Calculated properties

zincblende zinc selenide in F$\bar{4}$3m, (111) in-plane biaxial strain of +1% / PET-OMat-S (machine-learned potential) / directionally averaged lattice thermal conductivity κ$_L$ at 300 K 14.21 W/(m K) / phonon thermal conductivity κ$_{ph}$ in the plane normal to c at 300 K 13.91 W/(m K) / lattice thermal conductivity κ$_L$ along c at 300 K 14.81 W/(m K) / average κ$_L$ at 300 K (isotopically pure) 14.99 W/(m K); vs experimental value: ZnSe (F-43m): thermal conductivity 0.2 W/(cm K), or 20 W/(m K) (300 K, n-type, approximate); unstrained ZnSe (F-43m): thermal conductivity 18 W/(m K) (300 K, CVD material); unstrained ZnSe (cubic, F-43m): thermal conductivity 18 W/(m K) (single crystal)
cubic BaF2 in Fm-3m, -2.4% uniaxial strain along [001] / PET-OMat-S+D3(BJ) (machine-learned potential) / directionally averaged lattice thermal conductivity κ$_L$ at 300 K 7.605 W/(m K) / phonon thermal conductivity κ$_{ph}$ in the plane normal to c at 300 K 7.587 W/(m K) / lattice thermal conductivity κ$_L$ along c at 300 K 7.641 W/(m K) / average κ$_L$ at 300 K (isotopically pure) 7.625 W/(m K); vs experimental value: unstrained BaF2 (Fm-3m): thermal conductivity 11.7 W/(m K), thermal conductivity 11.3 W/(m K) (single crystal, 303 K); unstrained BaF2 (fluorite, Fm-3m): thermal conductivity 12 W/(m K) (300 K)
B1 lithium chloride, under 6 GPa pressure / PBEsol (remark: doubtful) / directionally averaged lattice thermal conductivity κ$_L$ at 300 K 11.63 W/(m K) / average κ$_L$ at 300 K (isotopically pure) 12.18 W/(m K)
CdCl2-type cadmium bromide in R$\bar{3}$m, (0001) in-plane biaxial strain of +1.2% / PET-OMat-S+D3(BJ) (machine-learned potential) / directionally averaged lattice thermal conductivity κ$_L$ at 300 K 1.446 W/(m K) / phonon thermal conductivity κ$_{ph}$ in the plane normal to c at 300 K 1.868 W/(m K) / lattice thermal conductivity κ$_L$ along c at 300 K 0.601 W/(m K) / average κ$_L$ at 300 K (isotopically pure) 1.449 W/(m K)
willemite-II silicon nitride / PET-OMat-S (machine-learned potential) / directionally averaged lattice thermal conductivity κ$_L$ at 300 K 176.3 W/(m K) / average κ$_L$ at 300 K (isotopically pure) 183.7 W/(m K); vs experimental value: Si3N4 (β, P63/m): thermal conductivity 0.3 W/(cm K) (ceramic, 298 K, hot-pressed)
6H-silicon carbide in P6$_3$mc / PET-OMAD-S+D3(BJ) (machine-learned potential) / directionally averaged lattice thermal conductivity κ$_L$ at 300 K 414.9 W/(m K) / phonon thermal conductivity κ$_{ph}$ in the plane normal to c at 300 K 467.8 W/(m K) / lattice thermal conductivity κ$_L$ along c at 300 K 309.1 W/(m K) / average κ$_L$ at 300 K (isotopically pure) 469.6 W/(m K); vs experimental value: thermal conductivity 4.9 W/(cm K) (6H, 293 K, doping 1e17 cm-3), thermal conductivity 4.9 W/(cm K) (6H, single crystal, in the basal plane, 300 K, n-type, N impurity 1e17 per cm3, longitudinal heat flow), thermal conductivity 273 W/(m K) (6H, single crystal, along c, 300 K, semi-insulating)
tetragonal CsNaS in P4/nmm, under 1 GPa pressure / PET-MAD-S 1.6 (machine-learned potential) / directionally averaged lattice thermal conductivity κ$_L$ at 300 K 2.038 W/(m K) / phonon thermal conductivity κ$_{ph}$ in the plane normal to c at 300 K 2.191 W/(m K) / lattice thermal conductivity κ$_L$ along c at 300 K 1.733 W/(m K) / average κ$_L$ at 300 K (isotopically pure) 2.040 W/(m K)
tetragonal GaBP$_2$ in P$\bar{4}$m2, under 1.5 GPa pressure / PET-OMat-S (machine-learned potential) / directionally averaged lattice thermal conductivity κ$_L$ at 300 K 74.68 W/(m K) / phonon thermal conductivity κ$_{ph}$ in the plane normal to c at 300 K 81.84 W/(m K) / lattice thermal conductivity κ$_L$ along c at 300 K 60.37 W/(m K) / average κ$_L$ at 300 K (isotopically pure) 81.79 W/(m K)
tetragonal Ga$_2$InN$_3$ in I$\bar{4}$m2 / PET-OMAD-S (machine-learned potential) / directionally averaged lattice thermal conductivity κ$_L$ at 300 K 75.60 W/(m K) / phonon thermal conductivity κ$_{ph}$ in the plane normal to c at 300 K 87.57 W/(m K) / average κ$_L$ at 300 K (isotopically pure) 82.57 W/(m K)
GaAl2P3 in I-4m2, +1.6% uniaxial strain along [001] / PET-OMat-S (machine-learned potential) / directionally averaged lattice thermal conductivity κ$_L$ at 300 K 39.69 W/(m K) / phonon thermal conductivity κ$_{ph}$ in the plane normal to c at 300 K 44.73 W/(m K) / average κ$_L$ at 300 K (isotopically pure) 40.55 W/(m K)
tetragonal CdAs$_2$ (cadmium diarsenide) in I4$_1$22, under 1 GPa pressure / PET-MAD-S 1.6 (machine-learned potential) / directionally averaged lattice thermal conductivity κ$_L$ at 300 K 3.176 W/(m K) / phonon thermal conductivity κ$_{ph}$ in the plane normal to c at 300 K 2.497 W/(m K) / lattice thermal conductivity κ$_L$ along c at 300 K 4.534 W/(m K) / average κ$_L$ at 300 K (isotopically pure) 3.196 W/(m K)
trigonal ordered AlP$_{0.5}$As$_{0.5}$ in P3m1, (11$\bar{2}$0) in-plane biaxial strain of -2.4% / PET-OMat-S+D3(BJ) (machine-learned potential) / directionally averaged lattice thermal conductivity κ$_L$ at 300 K 41.39 W/(m K) / phonon thermal conductivity κ$_{ph}$ in the plane normal to c at 300 K 45.58 W/(m K) / lattice thermal conductivity κ$_L$ along c at 300 K 33.02 W/(m K) / average κ$_L$ at 300 K (isotopically pure) 41.39 W/(m K)
cubic boron nitride, under 8 GPa pressure / PBEsol / directionally averaged lattice thermal conductivity κ$_L$ at 300 K 992.2 W/(m K) / average κ$_L$ at 300 K (isotopically pure) 2057 W/(m K); vs experimental value: BN (zincblende, F-43m) at ambient pressure: thermal conductivity 7.4 W/(cm K)
tetragonal AlBAs$_2$ in P$\bar{4}$m2 / PBEsol (remark: doubtful) / directionally averaged lattice thermal conductivity κ$_L$ at 300 K 73.43 W/(m K) / phonon thermal conductivity κ$_{ph}$ in the plane normal to c at 300 K 79.53 W/(m K) / average κ$_L$ at 300 K (isotopically pure) 74.49 W/(m K)
CaMg2As2 in P-3m1, +0.75% biaxial strain in the (0001) plane / PET-MAD-S 1.6 (machine-learned potential) / directionally averaged lattice thermal conductivity κ$_L$ at 300 K 6.287 W/(m K) / phonon thermal conductivity κ$_{ph}$ in the plane normal to c at 300 K 6.873 W/(m K) / lattice thermal conductivity κ$_L$ along c at 300 K 5.116 W/(m K) / average κ$_L$ at 300 K (isotopically pure) 6.373 W/(m K)
hexagonal KZnAs in P6$_3$/mmc / PET-OMat-S (machine-learned potential) / directionally averaged lattice thermal conductivity κ$_L$ at 300 K 3.394 W/(m K) / phonon thermal conductivity κ$_{ph}$ in the plane normal to c at 300 K 4.429 W/(m K) / lattice thermal conductivity κ$_L$ along c at 300 K 1.323 W/(m K) / average κ$_L$ at 300 K (isotopically pure) 3.453 W/(m K)
half-Heusler ScAuSn in F$\bar{4}$3m, under 0.5 GPa pressure / PET-OMat-S (machine-learned potential) / directionally averaged lattice thermal conductivity κ$_L$ at 300 K 8.242 W/(m K) / average κ$_L$ at 300 K (isotopically pure) 8.302 W/(m K); vs experimental value: ScAuSn (F-43m) at ambient pressure: thermal conductivity 11 W/(m K) (polycrystal, 295 K, less the electrons' part, flash diffusivity with Dulong-Petit heat capacity)
Ca2PI in R-3m, -0.8% biaxial strain in the (11-20) plane / PET-OMat-S+D3(BJ) (machine-learned potential) / directionally averaged lattice thermal conductivity κ$_L$ at 300 K 3.487 W/(m K) / phonon thermal conductivity κ$_{ph}$ in the plane normal to c at 300 K 3.998 W/(m K) / lattice thermal conductivity κ$_L$ along c at 300 K 2.466 W/(m K) / average κ$_L$ at 300 K (isotopically pure) 3.504 W/(m K)
boron subarsenide (B$_6$As) / PET-OMat-S+D3(BJ) (machine-learned potential) / directionally averaged lattice thermal conductivity κ$_L$ at 300 K 119.5 W/(m K) / phonon thermal conductivity κ$_{ph}$ in the plane normal to c at 300 K 127.3 W/(m K) / lattice thermal conductivity κ$_L$ along c at 300 K 103.8 W/(m K) / average κ$_L$ at 300 K (isotopically pure) 128.7 W/(m K); vs experimental value: thermal conductivity 1.2 W/(cm K) (single crystal, 298 K), thermal conductivity 1.2 W/(cm K) (boron carbide type, rhombohedral, 300 K, crystal orientation not reported), thermal conductivity 1.2 W/(cm K) (rhombohedral)
anatase TiO2 in I41/amd, +4.5% biaxial strain in the (110) plane / PET-MAD-S 1.6 (machine-learned potential) / directionally averaged lattice thermal conductivity κ$_L$ at 300 K 5.643 W/(m K) / phonon thermal conductivity κ$_{ph}$ in the plane normal to c at 300 K 6.856 W/(m K) / lattice thermal conductivity κ$_L$ along c at 300 K 3.215 W/(m K) / average κ$_L$ at 300 K (isotopically pure) 5.652 W/(m K); vs experimental value: TiO2 (I41/amd): thermal conductivity 13.9 W/(m K) (film, 345 nm, in the basal plane, 295 K, beam-offset time-domain thermoreflectance), thermal conductivity 4.3 W/(m K) (film, 345 nm, along c, 295 K, time-domain thermoreflectance); TiO2 (anatase, I41/amd): thermal conductivity 5.7 W/(m K) (300 nm polycrystalline sputtered film, through-thickness, electrical conductivity below 3 S/m, pulsed light heating thermoreflectance)
zincblende boron arsenide / PBEsol / directionally averaged lattice thermal conductivity κ$_L$ at 300 K 1206 W/(m K) / average κ$_L$ at 300 K (isotopically pure) 1386 W/(m K); vs experimental value: thermal conductivity 1300 W/(m K) (cubic)
zincblende gallium arsenide in F$\bar{4}$3m, sheared by +0.75% between the [110] and [001] axes / PET-OMat-S+D3(BJ) (machine-learned potential) / directionally averaged lattice thermal conductivity κ$_L$ at 300 K 35.52 W/(m K) / average κ$_L$ at 300 K (isotopically pure) 36.24 W/(m K); vs experimental value: unstrained GaAs (zincblende, F-43m): thermal conductivity 0.44 W/(cm K) (300 K)
zinc-blende ZnS in F-43m, -3% biaxial strain in the (001) plane / PET-OMat-S (machine-learned potential) / directionally averaged lattice thermal conductivity κ$_L$ at 300 K 38.33 W/(m K) / phonon thermal conductivity κ$_{ph}$ in the plane normal to c at 300 K 36.72 W/(m K) / lattice thermal conductivity κ$_L$ along c at 300 K 41.55 W/(m K) / average κ$_L$ at 300 K (isotopically pure) 44.17 W/(m K); vs experimental value: ZnS (cubic, F-43m): thermal conductivity 27 W/(m K) (single crystal, undoped); unstrained ZnS (F-43m): thermal conductivity 27 W/(m K) (m-ZnS grade); unstrained ZnS (zincblende, F-43m): thermal conductivity 26.4 W/(m K) (273 K, mineral)
trigonal CaMg$_2$SbAs in P3m1, superlattice with a 1 + 1 repeat / PET-OMAD-S (machine-learned potential) / directionally averaged lattice thermal conductivity κ$_L$ at 300 K 3.477 W/(m K) / phonon thermal conductivity κ$_{ph}$ in the plane normal to c at 300 K 3.543 W/(m K) / lattice thermal conductivity κ$_L$ along c at 300 K 3.346 W/(m K) / average κ$_L$ at 300 K (isotopically pure) 3.503 W/(m K)
2H-CuYO$_2$ in P6$_3$/mmc / PET-OMat-S (machine-learned potential) / directionally averaged lattice thermal conductivity κ$_L$ at 300 K 16.99 W/(m K) / phonon thermal conductivity κ$_{ph}$ in the plane normal to c at 300 K 14.10 W/(m K) / lattice thermal conductivity κ$_L$ along c at 300 K 22.77 W/(m K) / average κ$_L$ at 300 K (isotopically pure) 17.10 W/(m K)
cubic Li$_2$O (lithium oxide) in Fm$\bar{3}$m / PET-OMAD-S+D3(BJ) (machine-learned potential) / directionally averaged lattice thermal conductivity κ$_L$ at 300 K 27.53 W/(m K) / average κ$_L$ at 300 K (isotopically pure) 28.72 W/(m K)
tetragonal ordered MgS$_{0.5}$Te$_{0.5}$ in P$\bar{4}$m2 / PET-MAD-S 1.6 (machine-learned potential) / directionally averaged lattice thermal conductivity κ$_L$ at 300 K 16.63 W/(m K) / phonon thermal conductivity κ$_{ph}$ in the plane normal to c at 300 K 18.00 W/(m K) / lattice thermal conductivity κ$_L$ along c at 300 K 13.90 W/(m K) / average κ$_L$ at 300 K (isotopically pure) 17.88 W/(m K)
wurtzite CdSe in P63mc, at 0.5 GPa / PET-MAD-S 1.6+D3(BJ) (machine-learned potential) / directionally averaged lattice thermal conductivity κ$_L$ at 300 K 6.217 W/(m K) / phonon thermal conductivity κ$_{ph}$ in the plane normal to c at 300 K 5.936 W/(m K) / lattice thermal conductivity κ$_L$ along c at 300 K 6.780 W/(m K) / average κ$_L$ at 300 K (isotopically pure) 6.373 W/(m K); vs experimental value: CdSe (P63mc) at ambient pressure: thermal conductivity 7.2 W/(m K) (polycrystal, 295 K, less the electrons' part, laser flash); CdSe (hexagonal, P63mc): thermal conductivity 6.9 W/(m K) (single crystal, along c, undoped); CdSe (hexagonal, point group 6mm, P63mc) at ambient pressure: thermal conductivity 6.2 W/(m K) (single crystal, in the basal plane, 293 K)
tetragonal NaZnAs in P4/nmm / PET-MAD-S 1.6+D3(BJ) (machine-learned potential) / directionally averaged lattice thermal conductivity κ$_L$ at 300 K 3.058 W/(m K) / phonon thermal conductivity κ$_{ph}$ in the plane normal to c at 300 K 3.592 W/(m K) / lattice thermal conductivity κ$_L$ along c at 300 K 1.991 W/(m K) / average κ$_L$ at 300 K (isotopically pure) 3.082 W/(m K)
rhombohedral barium titanate in R3m / PET-OMAD-S (machine-learned potential) / directionally averaged lattice thermal conductivity κ$_L$ at 300 K 6.842 W/(m K) / phonon thermal conductivity κ$_{ph}$ in the plane normal to c at 300 K 7.017 W/(m K) / lattice thermal conductivity κ$_L$ along c at 300 K 6.491 W/(m K) / average κ$_L$ at 300 K (isotopically pure) 6.864 W/(m K); vs experimental value: BaTiO3 (P4mm): thermal conductivity 6 W/(m K) (300 K), thermal conductivity 4.2 W/(m K) (single crystal, in the basal plane, 295 K, scanning thermal microscopy), thermal conductivity 2.6 W/(m K) (single crystal, along c, 295 K, frequency-domain thermoreflectance)
delafossite copper aluminum oxide in R$\bar{3}$m, under 16 GPa pressure / PET-OMat-S+D3(BJ) (machine-learned potential) / directionally averaged lattice thermal conductivity κ$_L$ at 300 K 80.88 W/(m K) / phonon thermal conductivity κ$_{ph}$ in the plane normal to c at 300 K 81.31 W/(m K) / lattice thermal conductivity κ$_L$ along c at 300 K 80.01 W/(m K) / average κ$_L$ at 300 K (isotopically pure) 82.32 W/(m K); vs experimental value: CuAlO2 (delafossite, R-3m) at ambient pressure: thermal conductivity 3.5 W/(m K) (298 K, bulk material), thermal conductivity 3.5 W/(m K) (298 K)
wurtzite boron phosphide / PET-MAD-S 1.6+D3(BJ) (machine-learned potential) / directionally averaged lattice thermal conductivity κ$_L$ at 300 K 446.6 W/(m K) / phonon thermal conductivity κ$_{ph}$ in the plane normal to c at 300 K 462.2 W/(m K) / lattice thermal conductivity κ$_L$ along c at 300 K 415.3 W/(m K) / average κ$_L$ at 300 K (isotopically pure) 481.6 W/(m K); vs experimental value: BP (F-43m): thermal conductivity 540 W/(m K), thermal conductivity 490 W/(m K) (295 K, time-domain thermoreflectance)